Computed values

Formula; Symmetry; Case; Method; Atomic volume [Å³/atom]; observed
NaPb; Pm-3m; -; PBE; 28.5; NaPb (I41/acd): volume = 31.04 Å³/atom (diffraction)
Nb2YKO6; P4/mmm; -; r²SCAN; 12.8; -
Ba2ZrTiO6; Fm-3m; +1.5% uniaxial strain along [110]; PET-OMat-S+D3(BJ) (machine-learned potential); 13.9; -
Sn5MgO6; Cm; -; PBE+D3(BJ); 17.2; -
Mg3CdZn2O6; Cm; -; MACE-MPA-0 (machine-learned potential); 12.9; -
Al6Cu2Ru; I4/mmm; -; r²SCAN; 16.1; -
B2 ruthenium aluminide; -; -; SevenNet-0 (machine-learned potential); 13.6; volume = 13.39 Å³/atom (diffraction)
SnGeSiO6; P2; -; r²SCAN; 17.2; -